Simulation summary

B4As3P [P-43m] was studied in GFN1-xTB (tight binding), where its m_h* (harmonic average over directions) equals 0.207 mₑ, its Hill shear modulus equals 129.8 GPa, its VRH Young's modulus equals 305.1 GPa, its maximum zone-centre phonon frequency ω_max of the modelled cell equals 721.9 cm-1, its excess enthalpy over a mechanical mixture of F-43m BP and F-43m BAs equals 9.455 meV atom⁻¹ and its ν (Hill average) equals 0.175.
GeSi5Sn6 [Cm] was studied in SCAN+rVV10, where its m_h* (harmonic average over directions) equals 0.071 mₑ.
Within r2SCAN+rVV10+SOC, Ca3SeTe2 [Immm] is found to have a m_h* (harmonic average over directions) of 0.343 mₑ.
Within HISS, Ba2H2Se [I4/mmm] (remark: doubtful) is found to have a m_h* (harmonic average over directions) of 1.958 mₑ.
Within r2SCAN meta-GGA, SrCd5Se6 [C2/m] (remark: doubtful) is found to have a m_h* (harmonic average over directions) of 0.473 mₑ.
Within r2SCAN meta-GGA, Ca2HgO6Zn3 [P3m1] is found to have a m_h* (harmonic average over directions) of 0.694 mₑ.
Ag2Cs2SeTe [P4mm] was studied in vdW-DF (remark: doubtful), where its m_h* (harmonic average over directions) equals 0.706 mₑ.
AgF2H [P6_3/mmc] was studied in rSCAN (remark: doubtful), where its m_h* (harmonic average over directions) equals 5.775 mₑ.
AuClI2K4 [P2/m] was studied in r2SCAN+D3(BJ)-ATM+SOC, where its m_h* (harmonic average over directions) equals 1.278 mₑ.
Within HSE06 hybrid DFT, Na3SSe3Ta [Cm] is found to have a m_h* (harmonic average over directions) of 1.732 mₑ, a Hill shear modulus of 5.69 GPa, a VRH Young's modulus of 15.64 GPa, a maximum zone-centre phonon frequency ω_max of the modelled cell of 415.3 cm-1, an excess enthalpy over a mechanical mixture of I-42m Na3TaS4 and I-42m Na3TaSe4 of -0.006 meV atom⁻¹ and a ν (Hill average) of 0.375.
Within HSE06 hybrid DFT, Ge5S4Te [C2/m] (remark: doubtful) is found to have a m_h* (harmonic average over directions) of 0.062 mₑ.
CsFrI6KLa [F-43m] was studied in HSE06 hybrid DFT (remark: doubtful), where its m_h* (harmonic average over directions) equals 1.412 mₑ.
CoSiTa [F-43m] was studied in r2SCAN meta-GGA (remark: doubtful), where its m_h* (harmonic average over directions) equals 1.145 mₑ.
Measurements on CaAgSb (Pnma) find a hole mass of 0.5 m_e (polycrystal, 323 K, Seebeck and Hall data). Within SCAN+rVV10, CaAgSb [P63mc] (remark: doubtful: the gap is so narrow that the bands may be inverted) is found to have a m_h* (harmonic average over directions) of 0.263 mₑ.
BrCsO6Pd [P312] was studied in r2SCAN meta-GGA (remark: doubtful), where its m_h* (harmonic average over directions) equals 5.690 mₑ.
Within r2SCAN meta-GGA, Cs2KNa3H4F2 [C2] is found to have a m_h* (harmonic average over directions) of 1.749 mₑ and a maximum zone-centre phonon frequency ω_max of the modelled cell of 937.6 cm-1.